Computed values

According to r2SCAN+U, CaCr2F10 (C2) has an average volume per atom of 15 Å³/atom.
According to r2SCAN meta-GGA, CsCrP₂S₇ (C2) has an average volume per atom of 26 Å³/atom. Experiment gives it a volume of 24.93 Å³/atom (290 K, diffraction).
At the r2SCAN+rVV10 level, Ba2GaSbS5 (Pnma) shows an average volume per atom of 27 Å³/atom.
At the r2SCAN+rVV10 level, Nb₂PdS₆ (C2/m) shows an average volume per atom of 19 Å³/atom.
At the r2SCAN meta-GGA level, CeMg₂H₇ (P4₁2₁2) shows an average volume per atom of 9 Å³/atom.
According to r2SCAN+rVV10, RbSmSe2 (R-3m) has an average volume per atom of 31 Å³/atom. In experiments on it, the volume is 31.26 Å³/atom (153 K, diffraction).
According to r2SCAN+U, LiMnF₄ (P2₁/c) has an average volume per atom of 11 Å³/atom.
At the r2SCAN+rVV10 level, Ba₄WN₄Cl₂ (P2₁/m) shows an average volume per atom of 25 Å³/atom.
According to r2SCAN+rVV10, BiThTe (P4/nmm) has an average volume per atom of 31 Å³/atom.
At the r2SCAN meta-GGA level, Na4MgSi2Se6 (C2) shows an average volume per atom of 24 Å³/atom.
According to r2SCAN meta-GGA, Na2PtH4 (I4/mmm) has an average volume per atom of 13 Å³/atom. In the lab, it shows a volume of 13.49 Å³/atom (diffraction).
According to r2SCAN meta-GGA, NaLiB₂N₂H₁₀ (P-1) has an average volume per atom of 9 Å³/atom. When NaLiB2N2H10 (P-1) is measured, the volume is 9.06 Å³/atom (296 K, diffraction).
At the r2SCAN+rVV10 level, AsS₂ (C2) shows an average volume per atom of 23 Å³/atom.
According to r2SCAN meta-GGA, α-P₃N₅ (C2/c) has an average volume per atom of 12 Å³/atom. In the lab, P3N5 (Imm2) shows a volume of 9.25 Å³/atom (diffraction).
At the r2SCAN meta-GGA level, Dy₂FeC₄ (Ibam) shows an average volume per atom of 13 Å³/atom.
At the r2SCAN+rVV10 level, BaIBr (Pnma) shows an average volume per atom of 37 Å³/atom.
According to r2SCAN meta-GGA, CuInZrS₃ (Cmcm) has an average volume per atom of 21 Å³/atom.